Measurements on CoP (Pnma) find a volume of 11.66 Å³/atom (diffraction). At the r2SCAN+rVV10 level, MnP-type cobalt monophosphide shows a volume of 11.2 Å³ per atom. At the AM05 level, SrGe2 in P-3m1 shows a calculated band-gap energy of 0.00 eV. At the optB86b-vdW level, GdAg2 in I4/mmm shows a μ_spin(Gd) of 6.99 Bohr magnetons. When CsH2PO4 (P21/m) is measured, a = 7.907, b = 6.388, c = 4.888 Å (monoclinic, paraelectric room-temperature phase, 300 K, powder X-ray diffraction, on the paper's own axes). At the revPBE+D3 level, caesium dihydrogen phosphate (CsH2PO4) in P2_1/m shows an a of 4.953 Å, a lattice parameter b of 6.447 Å, a lattice constant c of 7.888 Å and a β angle of 107.31 deg. In experiments on NiO (Fm-3m), the static permittivity is 11.9 (single crystal, 298 K, dielectric measurement). At the PBE+U level, nickel monoxide (NiO) in Fm-3m shows a low-frequency dielectric constant of 13.9. According to BEEF-vdW, Heusler Mn2VGa in Fm-3m has a formation energy of -0.22 eV per atom. Experimentally, Cr3Ga (Pm-3n) has a volume of 12.58 Å³/atom (diffraction). According to r2SCAN+D4, A15 Cr3Ga in Pm-3n has a volume of 14.1 Å³ per atom. In experiments on Zn3P2 (P42/nmc), the band gap is 1.5 eV (300 K, direct). According to DD-r2SCANH with spin-orbit coupling, α-trizinc diphosphide (on the r2SCAN structure) has a calculated E_g (direct) of 1.13 eV. At the r2SCAN0 level, hexavanadium tridecaoxide (V6O13) in C2/m shows a bulk modulus B_0 of 187 GPa. According to r2SCAN0, chalcopyrite copper aluminium disulphide has an isotropic modulus of rigidity of 37.6 GPa, a polycrystalline Young's modulus E of 98.4 GPa, an effective isotropic Poisson ratio of 0.308, an elastic constant C11 of 114 GPa, an elastic constant C12 of 66.7 GPa and an elastic constant C13 of 71.5 GPa. At the r2SCAN+U level, green phase BaHo2CuO5 (remark: in its own antiferromagnetic order; 4f moments left out) shows a net magnetic moment μ of 0.00 μB/atom. At the RPBE level, lithium trivanadate (LiV3O8) in P2_1/m shows a formation energy of -2.19 eV per atom. According to optB86b-vdW, pyrite-type RhSe2 in Pa-3 has a net magnetic moment μ of 0.00 μB/atom. According to r2SCAN+D3, NaCaB5O6(OH)6·5H2O in P-1 has an a of 6.572 Å, a lattice parameter b of 8.679 Å, a lattice constant c of 12.678 Å, an angle between the b and c axes of 105.41 deg, a β angle of 90.37 deg and a γ of 108.56 deg. Experiment gives Ni2B (I4/mcm) a formation enthalpy of -63.8 kJ/mol, or -0.22 eV/atom (tetragonal, 298 K). According to r²SCAN, dinickel boride (Ni2B) in I4/mcm has a formation energy of -0.29 eV per atom. According to GGA-PBE, KBaB5O9 in P2_1/c has a lattice parameter b of 14.710 Å, a lattice constant c of 8.661 Å and a β angle of 104.46 deg. In the lab, EuTe (Fm-3m) shows a bulk modulus of 40 GPa (298 K). At the PET-OMat, Reuss's bound at 300 K, on a structure that the potential relaxed and DFT didn't level, rock salt europium monotelluride shows a bulk modulus B_0 of 32 GPa. In the lab, Nd3Te4 (I-43d) shows a = 9.43 Å (diffraction). According to BEEF-vdW, Nd3Te4 in I-43d has an a of 9.600 Å. Experiment gives GaMo4S8 (F-43m) a volume of 17.77 Å³/atom (diffraction). At the BEEF-vdW level, GaMo4S8 in F-43m shows a volume of 18.4 Å³ per atom. When Cs2NaFeCl6 (Fm-3m) is measured, the band gap is 2.07 eV. According to r2SCAN0, double perovskite Cs2NaFeCl6 in Fm-3m has a calculated band-gap energy of 4.38 eV. Experiment gives USi3 (Pm-3m) a = 4.04 Å (AuCu3 type, given as U-U distance). At the rev-vdW-DF2 level, uranium trisilicide (USi3) in Pm-3m shows an a of 4.024 Å. As measured, AgCl (Fm-3m) has a formation enthalpy of -127.07 kJ/mol (cerargyrite, 298 K). At the revPBE+D3 level, rock salt silver monochloride in Fm-3m shows a formation energy of -0.47 eV per atom. As measured, CdCO3 (R-3c) has a formation enthalpy of -750.6 kJ/mol. According to revTPSS, otavite (cadmium(II) carbonate) has a formation energy of -1.32 eV per atom. At the GGA-PBE level, beta-tripotassium hexafluoroaluminate in I4/m shows a volume of 16.1 Å³ per atom. Experimentally, KFeO2 (Pbca) has an ordered moment of 3.91 μB (for Fe, neutron powder diffraction). According to BLYP, potassium monoferrite (KFeO2) in Pbca has a μ_spin(Fe) of 3.22 Bohr magnetons. As measured, H4B2O4 (P21/c) has a volume of 8.98 Å³/atom (273 K, diffraction). According to HSE, hypodiboric acid (H4B2O4) in P2_1/c has a volume of 11.2 Å³ per atom. At the HSEsol level, FeI2 in P-3m1 shows a volume of 32.4 Å³ per atom. Measurements on Tl2Ba2CaCu2O8 (I4/mmm) find a = 3.855, b = 3.855, c = 29.318 Å. According to vdW-DF3-opt2, Tl2Ba2CaCu2O8 in I4/mmm has an a of 3.843 Å and a lattice constant c of 29.870 Å. According to DD-r2SCANH with spin-orbit coupling, Cs3Nb2AsSe11 in Cc (on the r2SCAN+rVV10 structure) has a calculated E_g (direct) of 2.38 eV. At the r2SCAN0 level, Heusler Co2TiAl shows a volume of 12.8 Å³ per atom. At the HSEsol level, corundum-type Mg4Ta2O9 in P-3c1 shows an ε_∞ of 3.49. As measured, AlN (F-43m) has a highest zone-centre phonon of 646 cm⁻¹ (film, infrared spectroscopic ellipsometry). According to r2SCAN+D4, AlN in F-43m (remark: without LO-TO splitting) has a highest phonon wavenumber at q = 0 (without LO–TO splitting) of 671 cm^-1.